First-principles data

| compound | symmetry | case | functional | calculated VBM–CBM gap [eV] | measured |
|---|---|---|---|---|---|
| MgCdZn2S4 | P3m1 | - | PBEsol+U | 1.76 | - |
| Sc₂SSe₂ | - | 2D form | HSEsol | 2.13 | - |
| Na₂Mn₃P₂Cl₂ | C2/c, No. 15 | - | DFT (PBEsol) | 0.00 | - |
| PbBr₂ | P4₂/mnm, No. 136 | - | GW (G₀W₀@PBE) | 3.63 | PbBr2 (Pnma): optical gap = 3.93 eV (8 K, two-photon excitation spectroscopy) |